{"compound": "Sc5Ge4", "space_group": "Cmce, no. 64", "method": "DFT-r2SCAN", "phonon-limited resistivity at 300 K [μΩ cm]": 51.1}
{"compound": "alpha-quartz GeO2", "method": "r²SCAN+rVV10", "magnetic moment [μB per atom]": 0.00}
{"compound": "Nd2Pd2O5", "space_group": "P42/m, no. 84", "method": "DFT-HSE06", "formation energy [eV per atom]": -2.23}
{"compound": "Li4Ti5V3O16", "space_group": "P2/m", "method": "r²SCAN+U", "density [g/cm³]": 3.81, "energy above competing phases [meV/atom]": 3}
{"compound": "CaHg(CO3)2", "space_group": "R-3, no. 148", "method": "an independent-particle absorption spectrum (r²SCAN, shifted to HSE06's gap)", "computed height of the onset of absorption above the band gap [eV]": 0.87, "birefringence at 589 nm": 0.223, "refractive index at 589 nm": 1.80}
{"compound": "AgZnGaS3", "space_group": "Cm, no. 8", "method": "r²SCAN+rVV10", "volume [Å³ per atom]": 20.6}
{"compound": "K2SrTa2O7(001)", "space_group": "I4/mmm, no. 139", "method": "DFT-r2SCAN", "ionization energy [eV]": 4.19}
{"compound": "Ca8N5(001)", "space_group": "C2/m, no. 12", "method": "DFT-r2SCAN", "surface energy [J/m²]": 0.67}
{"compound": "Ti2VO5", "space_group": "C2/c, no. 15", "method": "derived from Berry phases for the Born charges (r²SCAN+U)", "largest principal Born charge of V [e]": 1.49}
{"compound": "Ca2InSbN4", "space_group": "Pmn21, no. 31", "method": "DFT-r2SCAN", "density [g/cm³]": 4.67, "energy above competing phases [meV/atom]": 105, "cohesive energy [eV/atom]": 4.03}
{"compound": "SrMg4Pd", "space_group": "Pmma", "system": "(001) surface", "method": "DFT-r2SCAN", "work function [eV]": 2.72}
{"compound": "ScInO3", "space_group": "R-3, no. 148", "method": "DFT-r2SCAN", "density [g/cm³]": 5.65, "energy above competing phases [meV/atom]": 37, "cohesive energy [eV/atom]": 5.81}
{"compound": "Pb2YSbO6", "space_group": "C2/c, no. 15", "method": "r²SCAN+rVV10", "bulk modulus [GPa]": 126}
{"compound": "CdGe2O5", "space_group": "P-1", "method": "DFT-HSE06", "computed least direct gap [eV]": 3.76, "density [g/cm³]": 6.19, "energy above competing phases [meV/atom]": 12}
{"compound": "RbPO3", "space_group": "Pnma, no. 62", "method": "DFT-HSE06", "computed band gap [eV]": 6.84}
{"compound": "orthorhombic LaInO3", "method": "Boltzmann equation in r²SCAN", "share of the lattice thermal conductivity that is tunnelling between modes at 300 K by the Boltzmann equation in r2SCAN [%]": 12.31, "ratio of the best direction's lattice thermal conductivity to the worst's at 300 K by the Boltzmann equation in r2SCAN": 1.02, "lattice thermal conductivity in its worst direction at 300 K by the Boltzmann equation in r2SCAN [W/(m K)]": 3.87, "mean width of the phonons, as a share of their frequency, at 300 K by the Boltzmann equation in r2SCAN [%]": 3.35, "mean lattice thermal conductivity at 300 K by the Boltzmann equation in r2SCAN [W/(m K)]": 3.91}
{"compound": "Ca2InN", "space_group": "Cmcm", "method": "anisotropic Eliashberg theory in r²SCAN", "superconducting temperature by anisotropic Eliashberg theory in r2SCAN [K]": 3.9, "expt.": "superconducting temperature 0.6 K (from the heat capacity's jump, on a polycrystal)"}
{"compound": "Fe7Si", "space_group": "Fm-3m, no. 225", "method": "DFT-r2SCAN", "density [g/cm³]": 7.34, "energy above competing phases [meV/atom]": 87, "cohesive energy [eV/atom]": 4.70, "states at Fermi level [per eV per atom]": 0.55, "expt.": "Fe7Si (phase not stated): density 7.49 g/cm³ (initial density of shock-wave samples)"}
{"compound": "Ti3Se2S4", "space_group": "P3m1, no. 156", "method": "r²SCAN+D4", "remark": "only rough, in a semimetal", "ratio of the second-greatest to the greatest of the three principal plasma energies": 1}
{"compound": "double perovskite Sr2CuTeO6", "method": "DFT-HSE06", "free path beyond which half of the heat is carried at 300 K by the Boltzmann equation in HSE06 [nm]": 6.1, "share of the heat-carrying phonons' scattering that is by four-phonon collisions at 300 K by the Boltzmann equation in HSE06 [%]": 19.3}
{"compound": "K2LiCuF6", "space_group": "Fm-3m, no. 225", "method": "r²SCAN+U", "density [g/cm³]": 3.54, "energy above competing phases [meV/atom]": -27}
{"compound": "HfTiN", "space_group": "P3m1, no. 156", "method": "DFT-r2SCAN", "remark": "the magnetic order is undecided", "largest atomic moment [μB]": 0.10, "magnetisation [T]": 0.07, "size of the spin polarisation at Fermi level [%]": 20, "lead of parallel spins over the best other order [meV per magnetic atom]": 0.0}
{"compound": "Sc2AlB6", "space_group": "Pbam", "method": "DFT-r2SCAN", "volume [Å³ per atom]": 9.5}
{"compound": "K2BaO2", "space_group": "P-3m1, no. 164", "method": "TASK", "computed excess of the least direct gap over the band gap in TASK [eV]": 0.00}